r2SCAN+rVV10 run on YbRe2O8 (space group P-3m1) finished: n(O 2p) per atom summed over filled states = 4.7, DOS-weighted average of E − E_VBM over occupied O 2p states = -5.84 eV
r2SCAN run on VMnFeAl (space group F-43m) finished: magnetisation μ_0M = 0.89 T, Fermi-level spin polarization = -24 %; vs experimental value: saturation moment per atom 0.21 μB (quaternary Heusler with Fe/Mn disorder, 3 K, isothermal magnetization)
r2SCAN+rVV10 run on SiPI (space group Pca2_1) finished: n(Si 3p) per atom summed over filled states = 2.4, n(P 3p) per atom summed over filled states = 3.7, n(I 5p) per atom summed over filled states = 5.1, DOS-weighted average of E − E_VBM over occupied I 5p states = -1.74 eV
r2SCAN run on CuAg6 (space group C2/m) finished: formation energy per atom = 0.0 eV/atom
r2SCAN run on BaPdAu2 (space group R-3m) finished: Ba 5d PDOS at E_F (states/eV/Ba atom) = 0.51, Pd 4d PDOS at E_F (states/eV/Pd atom) = 0.50, Au 5d PDOS at E_F (states/eV/Au atom) = 0.11
r2SCAN+rVV10 run on W3MoTe4Se4 (space group P-6m2) finished: B/G = 1.32, longitudinal sound velocity = 3.23 km s⁻¹, shear-wave speed c_s = 1.99 km s⁻¹, mean sound velocity v_m = 2.19 km s⁻¹, T_Debye = 230 K, minimum lattice thermal conductivity = 0.50 W/(m·K)
r2SCAN run on KBa2Al2F11 (space group I4/mmm) finished: formation energy per atom = -3.9 eV/atom
r2SCAN+rVV10 run on AgCuCdSnSe4 (space group I-4) finished: incompressibility = 58 GPa